{"formula": "cation-ordered orthorhombic ZnTiN₂", "case": "temperature: 300, carriers: electrons, doping: 19", "xc": "DFT (r2SCAN)", "polar phonon's effective energy [meV]": 79, "longitudinal modulus, as AMSET was given it [GPa]": 252}
{"formula": "Li₂MgAl₅", "sg": "No. 139", "xc": "DFT (r2SCAN)", "energy of formation [eV/atom]": -0.06}
{"formula": "ordered Sn₀.₂₅Ge₀.₂₅Si₀.₅", "sg": "No. 122", "xc": "the study of doping limits (r2SCAN, against HSE06's band edges)", "n-type doping limit below the conduction-band bottom [eV]": -0.43, "p-type doping limit above the valence-band top [eV]": -1.26, "lower doping limit [eV]": -1.26}
{"formula": "langasite-type Sr₃Ga₃TaSi₂O₁₄", "xc": "an estimate of Ce³⁺'s light (PBEsol ΔSCF and a learned potential's force constants)", "estimated Stokes shift of Ce³⁺ [eV]": 0.28, "estimated width of each of Ce³⁺'s two emission bands at 300 K [meV]": 213}
{"formula": "ordered Cd₀.₇₅Zn₀.₂₅Te", "sg": "No. 121", "case": "Sb on the Te site", "xc": "the study of a defect (r2SCAN+rVV10, against HSE06's band edges, with one trapped carrier's self-interaction removed)", "defect's formation energy in mid-gap, under the growth that favours it [eV]": 0.56, "defect's formation energy in mid-gap on its cheapest site, under the growth that favours it [eV]": 0.56}
{"formula": "Cu₂In₂SeS₃", "sg": "No. 5", "case": "P on the S site", "xc": "the study of a defect (r2SCAN, against HSE06's band edges)", "defect's formation energy in mid-gap, under the growth that favours it [eV]": 0.78, "defect's formation energy in mid-gap on its cheapest site, under the growth that favours it [eV]": 0.78}
{"formula": "MgCoNi", "sg": "Amm2", "xc": "DFT (r2SCAN)", "volume [Å³/atom]": 13.0}
{"formula": "Fe₃Ga₄Si", "sg": "No. 2", "case": "(100) face, slab: large", "xc": "RPBE", "adsorption energy of N by RPBE [eV]": 0.32, "adsorption energy of O by RPBE [eV]": -0.26, "adsorption energy of N less that of O by RPBE [eV]": 0.583}
{"formula": "Sr16Ni15FeO48", "sg": "Cm", "xc": "r2SCANh", "remark": "the magnetic order is undecided", "largest atomic moment [μB]": 1.74, "magnetisation [T]": 0.02}
{"formula": "AgAlP₂Se₆", "sg": "No. 5", "xc": "r2SCAN+D4", "shear modulus [GPa]": 16, "Young's modulus [GPa]": 41}
{"formula": "NaAgF₄", "sg": "No. 140", "xc": "a fit to the RPA's screening (on r2SCAN's bands)", "inverse range of the screening [Å⁻¹]": 1.35}
{"formula": "V₅C₂", "sg": "No. 12", "xc": "DFT (r2SCAN)", "density [g/cm³]": 5.85, "energy above competing phases [meV/atom]": 53, "cohesive energy [eV/atom]": 5.93, "states at Fermi level [per eV per atom]": 0.52}
{"formula": "AuS₂Br", "sg": "No. 20", "xc": "vdW-DF3-opt2", "energy of formation [eV/atom]": -0.06}
{"formula": "Pd4GaGe", "sg": "Pnma", "xc": "DFT (r2SCAN)", "volume [Å³/atom]": 15.1}
{"formula": "Ta₈Ir", "sg": "No. 139", "xc": "DFT (r2SCAN)", "volume [Å³/atom]": 17.5}
{"formula": "ZnInAlS₄", "sg": "No. 82", "xc": "r2SCAN's bands and phonons, by Fröhlich's formula", "Fröhlich coupling α of the more strongly coupled carrier, with r2SCAN's phonons": 1.4}
{"formula": "Zn₂Sn₃O₈", "sg": "No. 212", "xc": "hybrid DFT (HSE06)", "volume [Å³/atom]": 12.6}
{"formula": "LaAlTeO₆", "sg": "No. 163", "xc": "hybrid DFT (HSE06)", "theoretical least direct gap [eV]": 5.96, "density [g/cm³]": 5.58, "energy above competing phases [meV/atom]": -37}
{"formula": "CdGaPS", "sg": "No. 160", "xc": "r2SCANh", "theoretical band gap [eV]": 2.24}
{"formula": "La₅Sn₂Te₂", "sg": "No. 64", "xc": "DFT (r2SCAN)", "shear modulus [GPa]": 24, "Young's modulus [GPa]": 62}
{"formula": "Fe₂GaSi", "sg": "No. 123", "xc": "DFT (r2SCAN)", "energy of formation [eV/atom]": -0.06}
{"formula": "spinel Ni₂GeO₄", "xc": "DFT (r2SCAN)", "largest atomic moment [μB]": 1.65, "magnetisation [T]": 0.00, "lead of parallel spins over the best other order [meV per magnetic atom]": -5, "observed": "ordered moment = 2.2 μB (spinel, for Ni, neutron diffraction)"}
{"formula": "wurtzite MgTe", "xc": "DFT (r2SCAN)", "remark": "another defect is cheaper", "energy of the cheapest swap of two unlike atoms [eV]": 7.74}
{"formula": "CuIn2PS2", "sg": "Cm", "xc": "hybrid DFT (HSE06)", "theoretical least direct gap [eV]": 1.15, "theoretical band gap with spin-orbit coupling [eV]": 1.14, "density [g/cm³]": 4.67, "energy above competing phases [meV/atom]": 25}